Computed values

Ba$_3$Dy$_2$P$_4$S$_{16}$ (Pbcn, No. 60) by RPBE => lattice constant a 19.971 Å, lattice constant b 10.658 Å, lattice constant c 13.058 Å; vs experiment: a = 19.112, b = 10.265, c = 12.602 Å (293 K, diffraction, on the paper's own axes)
MgCu$_2$ Laves phase by vdW-DF3-opt2 => lattice constant a 6.998 Å; vs experiment: a = 7.05 Å (cubic Laves, MgCu2 type)
half-Heusler MnIrSn by r²SCAN+D4 => energy of formation -0.3 eV/atom
GdRh$_2$Si$_2$ (I4/mmm, No. 139) by r²SCANh => spin moment of Gd 7.18 μB
KSb$_5$S$_8$ (Pc, No. 7) by B3LYP (remark: it relaxed far from the starting structure) => calculated band gap 2.9 eV; vs experiment: optical gap = 1.82 eV (crystalline)
hexagonal Laves phase YOs$_2$ by revTPSS => net moment 0.0 μB/atom
Th$_2$S$_3$ (Pnma, No. 62) by r²SCAN+rVV10 => lattice constant a 10.855 Å, lattice constant b 3.923 Å, lattice constant c 10.899 Å; vs experiment: a = 10.99, b = 3.96, c = 10.85 Å (diffraction, on the paper's own axes)
zinc-blende ZnSe (F$\bar{4}$3m, No. 216), at the r²SCAN equilibrium geometry by TASK => calculated band gap 2.8 eV; vs experiment: band gap = 2.69 eV (bulk, UV-Vis absorption)
LiBaF$_3$ (Pm$\bar{3}$m, No. 221) by BLYP => electronic permittivity 2.51
TmZn (Pm$\bar{3}$m, No. 221) by PBE+D3 => isotropic shear modulus 37.8 GPa, isotropic Young's modulus 96.3 GPa, isotropic Poisson's ratio 0.274, elastic constant C11 102 GPa, elastic constant C12 55.8 GPa, elastic constant C13 55.8 GPa; vs experiment: shear modulus = 38.1 GPa (single crystal, 300 K, Hill average of measured single-crystal elastic constants), Young's modulus = 97 GPa (single crystal, 300 K, Hill average of measured single-crystal elastic constants), Poisson's ratio = 0.27 (single crystal, 300 K, Hill average of measured single-crystal elastic constants), C11 = 103 GPa (300 K), C12 = 55.23 GPa (300 K)
Li2GeO3 (Cmc21) by DFT-LDA => lattice constant a 9.446 Å, lattice constant b 5.361 Å, lattice constant c 4.783 Å; vs experiment: a = 9.634, b = 5.481, c = 4.843 Å (diffraction, on the paper's own axes)
ZrIrSn (P-62c) by BEEF-vdW => lattice constant a 7.421 Å, lattice constant c 7.389 Å; vs experiment: a = 7.321, c = 7.322 Å (single crystal, single-crystal X-ray diffraction)
Pt5Se4 (P21/c) by r²SCAN+D4 => energy of formation -0.4 eV/atom; vs experiment: formation enthalpy = -265.4 kJ/mol (298 K)
alpha-MnS by r2SCAN meta-GGA => lattice constant a 5.169 Å; vs experiment: a = 5.226 Å (α, quenched from 1150 C)
monoclinic CuO by PBE+D3 => energy of formation -0.5 eV/atom; vs experiment: formation enthalpy = -157.3 kJ/mol (tenorite, 298 K)
double perovskite Sr$_2$YTaO$_6$ by r²SCAN0 => calculated least direct gap 6.70 eV; vs experiment: band gap = 4.7 eV (powder, diffuse reflectance)
pyrite-type OsS$_2$ by optB88-vdW => energy of formation -0.4 eV/atom; vs experiment: formation enthalpy = -146.9 kJ/mol (298 K)
beta-brass (CuZn) (Pm$\bar{3}$m, No. 221) by vdW-DF-cx => longitudinal speed of sound 4.56 km/s, transverse speed of sound 2.02 km/s, Debye temperature 255 K; vs experiment: Debye temperature = 299 K
LaAu (Pnma) by rVV10 => volume 29 Å³/atom
Fe3Al2Si3O12 (Ia-3d) by rVV10 => energy of formation -2.4 eV/atom; vs experiment: formation enthalpy = -5276 kJ/mol (almandine, 298 K)
LiBa$_4$Ta$_3$O$_{12}$ (P6$_3$mc, No. 186) by r²SCAN0 => volume 14 Å³/atom; vs experiment: volume = 13.91 Å³/atom (diffraction)
PdTe2 (P-3m1) by r²SCANh => lattice constant a 4.055 Å, lattice constant c 5.257 Å; vs experiment: a = 4.037, c = 5.126 Å (Cd(OH)2 type, 293 K, X-ray powder diffraction)
A-type Pr$_2$O$_3$ (P$\bar{3}$m1, No. 164) by DFT (PBEsol) => energy of formation -3.3 eV/atom; vs experiment: formation enthalpy = -432.5 kcal/mol (hexagonal, 298 K)
CsCl-type LaAg (Pm$\bar{3}$m, No. 221) by r²SCAN0 => bulk modulus 56 GPa; vs experiment: bulk modulus = 48.9 GPa (270 K, from measured elastic constants)